First-principles data

Experimentally, AlAs (F-43m) has an ionisation energy of 6 eV. With PBEsol, we obtain for the (10-10) surface of wurtzite AlAs (space group P63mc) (13.9 Å film) an ionization potential (IP) of 5.36 eV.
Calculations on a thin (110)-oriented layer of Na2HgO2 (around 7 Å in thickness) with PBE yield an ionization potential (IP) of 4.79 eV.
In experiments on KCl (Fm-3m), the ionisation energy is 8.6 eV (slow-electron absorption). With PBE, we obtain for the (001) surface of rock-salt KCl (space group Fm-3m) (9.4 Å film) an ionization potential (IP) of 6.15 eV.
With PBE, we obtain for a (110)-oriented zircon-type HfSiO4 surface (film thickness 7.0 Å) an ionization potential (IP) of 7.83 eV.
With PBEsol, we obtain for the (11-20) surface of InAl3N4 (space group P3m1) (6.4 Å film) an ionization potential (IP) of 5.50 eV.
With HSE06@PBE, we obtain for a thin (110)-oriented layer of SiS2 (around 10 Å in thickness) an ionization potential (IP) of 7.52 eV.
Calculations on a (11-20)-oriented InYAl2N4 surface (space group P3m1) (film thickness 5.1 Å) with PBE0@PBE yield an ionization potential (IP) of 5.33 eV.
Calculations on a thin (110)-oriented layer of BP (around 11 angstroms thick, outermost phosphorus swapped out for arsenic) with r²SCAN+rVV10 yield an ionization potential (IP) of 5.50 eV.
Calculations on a two-dimensional structure of In6Se3Te2S (space group Cm) (2L) with HSE06@PBE (remark: doubtful) yield an ionization potential (IP) of 5.63 eV.
With HSE06@PBE, we obtain for a two-dimensional structure of 2H-WTe2 (2L) an ionization potential (IP) of 4.77 eV.
With LDA, we obtain for a two-dimensional structure of PbTiBr6 (space group R3) (2L) (remark: doubtful) an ionization potential (IP) of 6.90 eV.
Calculations on the (001) surface of orthorhombic ZnSb (space group Pbca) (12.1 Å film) with PBEsol yield an ionization potential (IP) of 4.53 eV.
With PBE+D3(BJ), we obtain for a (11-20)-oriented TlInP2 surface (space group R3m) (film thickness 10.7 Å) an ionization potential (IP) of 5.16 eV.
Calculations on a (110)-oriented CsKF2 surface (space group P4/mmm) (film thickness 5.8 Å) with PBE yield an ionization potential (IP) of 5.19 eV.
Calculations on a two-dimensional structure of ZnSn3O4 with HSE06@PBE (remark: doubtful) yield an ionization potential (IP) of 5.99 eV.
With HSEsol, we obtain for the (11-20) surface of MgSnSSe (space group R3m) (5.9 Å film) an ionization potential (IP) of 5.31 eV.
Measurements on TiO2 (anatase, I41/amd) find an ionisation energy of 7.3 eV (valence band maximum relative to vacuum). Calculations on a (10-11)-oriented TiO2 surface (space group P3_221) (film thickness 3.9 Å) with vdW-DF-cx yield an ionization potential (IP) of 7.49 eV.
With PBEsol+D3(BJ), we obtain for a (100)-oriented RbAuS surface (space group Cmcm) (film thickness 9.9 Å) an ionization potential (IP) of 4.22 eV.
Measurements on CsCl (Pm-3m) find an ionisation energy of 7.71 eV (photoelectric threshold). Calculations on a (001)-oriented rock-salt CsCl surface (space group Fm-3m) (film thickness 14.2 Å) with HSE06 yield an ionization potential (IP) of 6.72 eV.
With PBEsol, we obtain for a (100)-oriented Sc2O3 surface (space group C2/m) (film thickness 5.6 Å) an ionization potential (IP) of 6.39 eV.
Calculations on a (110)-oriented AlInN2 surface (space group P4/mmm) (film thickness 6.6 Å) with revTPSS yield an ionization potential (IP) of 3.58 eV.
With PBE, we obtain for a (100)-oriented PNbS4 surface (space group I-4) (film thickness 8.4 Å) (remark: doubtful: the cells may differ in a second way, such as a distortion that only some of them made, so their differences needn't come from the stated change) an ionization potential (IP) of 5.87 eV.
As measured, CaF2 (Fm-3m) has an ionisation energy of 11.96 eV (printed as work function, counted from valence band top). With HSE06@PBE, we obtain for a (111)-oriented CaF2 surface (space group Fm-3m) (film thickness 12.7 Å) an ionization potential (IP) of 9.86 eV.
Experimentally, the (110) surface of GaSb (F-43m) has an ionisation energy of 4.76 eV (single crystal, (110) face, photoelectric threshold). Calculations on the (110) surface of zinc-blende GaSb (space group F-43m) (8.6 Å film) with PBE yield an ionization potential (IP) of 4.42 eV.
Calculations on the (11-20) surface of GaAlO3 (space group R3c) (9.7 Å film) with HSE06@PBE yield an ionization potential (IP) of 8.37 eV.
Calculations on a two-dimensional structure of PtPdSe2S2 (space group Pc) (1 ML) with PBEsol yield an ionization potential (IP) of 5.31 eV.
Calculations on a (110)-oriented NaAgO surface (space group F-43m) (film thickness 4.0 Å) with HSEsol yield an ionization potential (IP) of 5.72 eV.
Calculations on a two-dimensional structure of SnBiSbTe4 (space group R3m) (2L) with LDA yield an ionization potential (IP) of 5.05 eV.
With PBEsol, we obtain for the (001) surface of rock-salt ScN (space group Fm-3m) (6.8 Å film) an ionization potential (IP) of 3.59 eV.
Calculations on the (001) face of open-framework Si (Si24) (space group Cmcm) (H-terminated 12.7 Å slab) with HSE06 yield an ionization potential (IP) of 4.75 eV.
With PBE, we obtain for a (100)-oriented ZrSiO4 surface (space group I-4m2) (film thickness 5.6 Å) an ionization potential (IP) of 5.86 eV.
With PBE, we obtain for a (010)-oriented SnSi2Ge3 surface (space group Cm) (H-terminated 6.1 Å slab) an ionization potential (IP) of 4.41 eV.